Simulation summary

According to DFT (LDA), BrCl₂Rb (R-3m) (-2% equibiaxial strain in (0001)) has an electron effective mass m* of 0.92 m0.
According to DFT (r2SCAN), AgAlSTe (Cc) (P1-type order, 67% pairs of dissimilar atoms) has an average volume per atom of 26 Å³/atom.
At the DFT (r2SCAN) level, AgAu₃Bi₂In₂ (Cm) shows a D(E) averaged from about 0.4 eV below to about 0.4 eV above EF of 0.359 states/eV per atom.
At the hybrid DFT (HSE06) level, C₅Ge₃Pb₄ (P3m1) shows a D(E) averaged from about 0.4 eV below to about 0.4 eV above EF of 0.250 states/eV per atom.
According to DFT (PBEsol), CrAlF6 (R-3) has a magnetization M of 0.4 Bohr magnetons per atom.
According to DFT (r2SCAN), ordered LuW₀.₅Mo₀.₅ (P4mm) has a D(E) averaged from about 0.2 eV below to about 0.2 eV above EF of 0.701 states/eV per atom and a mean carrier speed at the Fermi energy of 3.768 10⁵ m/s.
According to SevenNet-l3i5 (machine-learned potential), AgPtCuAl5 (P4mm) (+0.75% uniaxial strain along [001]) has a strain energy of 0.181 meV per atom and a uniaxial normal stress (compression negative) of 0.495 GPa.
At the DFT (PBEsol) level, H₆InLiRb₂ (Fm-3m) shows a S-wave velocity of the polycrystalline material of 2.453 km s⁻¹ and a θD from the mean sound velocity of 335.3 K.
At the DFT (r2SCAN) level, Cd₂N₄NbW (P-6m2) (5 GPa) shows an a-axis lattice constant of 3.021 Å, a c-axis lattice parameter of 11.58 Å, a crystal density of 10.11 g cm⁻³, an average nearest-neighbor distance of 2.199 Å, a smallest first-neighbour distance of niobium of 2.149 Å and a longest Nb–X distance (X = first-shell neighbor) of 2.149 Å.
According to r²SCAN+SOC, CeInOSe2 (P4/nmm) has a D(E) averaged from about 0.2 eV below to about 0.2 eV above EF of 0.716 states/eV per atom, a max. atomic spin moment ms of 0.582 μB and a magnitude of the largest atomic orbital magnetic moment of 0.094 μB.
According to DFT (r2SCAN), AuCo₄ (I4/m) (FM state) has an average volume per atom of 12 Å³/atom.
According to DFT (PBEsol), GaSb₂Se (R3m) has a D(E) averaged from about 0.2 eV below to about 0.2 eV above EF of 0.430 states/eV per atom, a mean carrier speed at the Fermi energy of 6.407 10⁵ m/s and a ΔE (vs. C2/m phase) of 8.70 meV per atom.
At the DFT (r2SCAN) level, AgClH₂O (Pmma) (-1% equibiaxial strain in (001)) shows an a-axis lattice constant of 6.114 Å, a lattice constant b of 4.032 Å, a c-axis lattice parameter of 5.580 Å, a crystal density of 3.895 g cm⁻³, an average nearest-neighbor distance of 1.532 Å and a smallest first-neighbour distance of chlorine of 2.234 Å.
At the hybrid DFT (HSE06) level, CCoMgRh₂ (P4/mmm) (remark: doubtful: the run may have ended in a false, metastable or unconverged electronic or spin state) shows a lowest zone-center optical phonon frequency (negative if imaginary) of 127.1 cm^-1.
At the hybrid DFT (HSE06) level, In₂MgSiSn₂ (Ibam) (lattice parameters set to MgIn₂GaSn₂ values) shows a D(E) averaged from about 0.4 eV below to about 0.4 eV above EF of 0.320 states/eV per atom.
At the DFT (LDA) level, HfSe₄Sn (P-3m1) (+2% equibiaxial strain in (0001)) shows an average volume per atom of 25 Å³/atom.
According to DFT (r2SCAN), O₆Pb₂SnTi (P4/mmm) has a harmonic mean of the directional hole effective masses of 0.516 m0.
According to PET-OMat-S+D3(BJ) (machine-learned potential), C₆H₂₀Cl₂N₂O₁₀ (C2/c) has an average volume per atom of 9 Å³/atom. As measured, it has a volume of 8.63 Å³/atom (150 K, diffraction).
At the DFT (PBEsol) level, Hg₂Pb₂Se₅Sn (R3m) shows a D(E) averaged from about 0.4 eV below to about 0.4 eV above EF of 0.238 states/eV per atom.
At the r²SCAN+D3(BJ) level, HfSn4S4Se6 (P3m1) (+1% biaxial strain in the (0001) plane) shows an average volume per atom of 25 Å³/atom.
According to DFT (r2SCAN), Nb₇Sn (I4/mmm) has a D(E) averaged from about 0.2 eV below to about 0.2 eV above EF of 1.136 states/eV per atom, an arithmetic mean of the Voigt and Reuss shear moduli of 43.05 GPa, an isotropic Young's modulus in the Voigt–Reuss–Hill (VRH) scheme of 119.0 GPa, an elastic stiffness coefficient c11 of 237.5 GPa, an elastic stiffness coefficient c12 of 129.1 GPa and an elastic stiffness coefficient c13 of 137.0 GPa.
At the SevenNet-l3i5 (machine-learned potential) level, Co₂Nb₃RuSi₃ (P3m1) shows a B0 of 178 GPa.
According to DFT (r2SCAN), TiNiAl6 (C2) (-1.6% uniaxial strain along [100]) has a longest Al–X distance (X = first-shell neighbor) of 2.860 Å and a mean ε_trans of 0.410 %.
At the LAK level, Mo₂O₈Ta (P-3m1) (remark: doubtful: it includes the strain energy of another functional's geometry) shows an E_form of -2.5 eV per atom.